DFT results

* monoclinic yttrium tin fluoride YSnF7 in P21: r2SCAN volume per atom 15 Å³ per atom [measured: volume 14.43 Å³/atom (293 K, diffraction)]
* orthorhombic SrScO4B in Pnma: DD-r2SCANH with spin-orbit coupling minimum direct energy gap less the fundamental gap with the dielectric-dependent hybrid DD-r²SCANH 0.00 eV
* orthorhombic K2CsBO3 in Pmmn: r2SCAN theoretical density 3.50 g/cc, ΔE vs. competing phases -5 meV per atom, cohesive energy Ec 4.53 eV/atom
* orthorhombic hafnium titanium niobium phosphide HfTi2Nb6P in Cmcm: r2SCAN net magnetization 0.0 μB per atom
* tetragonal potassium iridium zinc phosphide KIr4Zn2P2 in P4/mmm: r2SCAN theoretical density 10.71 g/cc, ΔE vs. competing phases 56 meV per atom, cohesive energy Ec 4.80 eV/atom, density of states at the Fermi level 0.35 per eV per atom
* LiAlSeBr2 in C2221, gap: HSE06, wavelength: 589, thickness: 500: an independent-particle absorption spectrum (r2SCAN, shifted to HSE06's gap) Abbe coefficient 27.8
* triclinic rubidium copper mercury bromide Rb2CuHgBr6 in P-1: r2SCAN+rVV10 ΔEf -1.1 eV/atom
* hexagonal Li6B7C5 in P-62m: PBE rigidity modulus 105 GPa, Young's modulus 251 GPa
* FeTeI in Pmn21: r2SCAN+rVV10 maximum local moment m_max 3.45 μ_B, volume magnetization μ0M 0.00 T, lowest energy among non-FM spin configurations, referenced to FM -342 meV per magnetic atom
* rhombohedral barium europium bismuth oxide Ba2EuBiO6 in R-3: r2SCAN+rVV10 theoretical density 7.55 g/cc, ΔE vs. competing phases -86 meV per atom, cohesive energy Ec 5.21 eV/atom
* Fe(OH)3 in Pm: r2SCAN+rVV10 theoretical density 3.31 g/cc, ΔE vs. competing phases 74 meV per atom, cohesive energy Ec 4.16 eV/atom [measured: Fe(OH)3 (monoclinic): density 3.12 g/cm³ (298 K); Fe(OH)3 (phase not stated): cohesive energy 2639.8 kJ/mol (298 K)]
* monoclinic manganese tin oxide Mn2SnO6 in C2/m: r2SCAN+U net magnetization 0.7 μB per atom
* hexagonal Sr-Sn compound Sr3Sn5 in P-62m: r2SCAN net magnetization 0.0 μB per atom
* tetragonal lithium manganese antimonide LiMnSb in P4/nmm: r2SCAN maximum local moment m_max 4.24 μ_B, volume magnetization μ0M 0.00 T, lowest energy among non-FM spin configurations, referenced to FM -294 meV per magnetic atom
* tetragonal copper gallium bromide CuGaBr4 in I-4: r2SCAN+rVV10 net magnetization 0.0 μB per atom
* trigonal titanium iridium silicide TiIr2Si2 in P-3m1: r2SCAN net magnetization 0.0 μB per atom
* monoclinic manganese selenide Mn3Se4 in C2/m: r2SCAN ΔEf -0.8 eV/atom
* orthorhombic VPO4 in Pmn21: r2SCAN+rVV10 theoretical Eg^dir 0.82 eV
* rhombohedral ZrGeF6 in R-3: r2SCAN theoretical Eg^dir 4.80 eV
* orthorhombic SnMgN2: PBE net magnetization 0.0 μB per atom
* monoclinic barium manganese oxide BaMnO2 in C2/c: r2SCAN+U theoretical Eg^dir 1.81 eV
* Cs5GdS4 in P-4m2: PBE theoretical density 3.43 g/cc, ΔE vs. competing phases 48 meV per atom, cohesive energy Ec 3.26 eV/atom
* orthorhombic Ba2SiSe4 in Pnma: HSEsol theoretical Eg^dir 3.04 eV, theoretical density 5.04 g/cc, ΔE vs. competing phases 27 meV per atom [measured: Ba2SiSe4 (monoclinic, P21/m): density 4.9 g/cm³ (calculated from X-ray cell)]
* Ra6Sb2Se3 in C2/m: r2SCAN theoretical density 5.68 g/cc, ΔE vs. competing phases 93 meV per atom, cohesive energy Ec 3.61 eV/atom